BaVGe2O7 [Cmcm] / DFT-r2SCAN / maximum spin magnetic moment on a single atom: 1.060 Bohr magnetons
europium gallium oxide (EuGaO3) [C2/m], -1.6% [100] uniaxial strain / DFT-HSE06 / maximum spin magnetic moment on a single atom: 5.888 Bohr magnetons
ScNiSb [F-43m], on the lattice of YNiSb / DFT-PBE / maximum spin magnetic moment on a single atom: 0.000 Bohr magnetons
Na-Mn-Bi compound NaMnBi [P4/nmm], -1.5% equibiaxial strain in (110) / vdW-DF-cx / maximum spin magnetic moment on a single atom: 4.137 Bohr magnetons; vs experimental value: unstrained NaMnBi (PbFCl type, P4/nmm): ordered moment = 4.58 μB (for Mn, extrapolated to 0 K)
KEuPd5Zn5 [Cmm2], on the lattice of KEuPd5Cu5 / revPBE+U / maximum spin magnetic moment on a single atom: 6.899 Bohr magnetons
NiAs-type manganese telluride / SCAN / maximum spin magnetic moment on a single atom: 4.155 Bohr magnetons; vs experimental value: ordered moment = 5 μB (NiAs type, for Mn)
manganese(II) iodide (MnI2) [P4/mmm] / PBE+D3(BJ) (remark: not the ground state) / maximum spin magnetic moment on a single atom: 4.254 Bohr magnetons; vs experimental value: MnI2 (CdI2 type, P-3m1): ordered moment = 4.6 μB (for Mn, helimagnetic phase)
CrVO4-type PVO4 [Cmcm], -2.4% [100] uniaxial strain / DFT-PBEsol (remark: not the ground state) / maximum spin magnetic moment on a single atom: 1.505 Bohr magnetons; vs experimental value: unstrained PVO4 (Cmcm): ordered moment = 0.8 μB (for V, 2 K, neutron powder diffraction)
lithium strontium vanadium oxide (Li2Sr3V4O13) [I4/mmm] / DFT-r2SCAN / maximum spin magnetic moment on a single atom: 0.760 Bohr magnetons
cesium cobalt bromide (Cs3CoBr5) [I4/mcm] / DFT-PBE / maximum spin magnetic moment on a single atom: 2.373 Bohr magnetons
Hf3VO8 [Pmmm] / DFT-PBE / maximum spin magnetic moment on a single atom: 1.077 Bohr magnetons
SrPbCrNbO6 [F-43m] / DFT-PBE / maximum spin magnetic moment on a single atom: 2.284 Bohr magnetons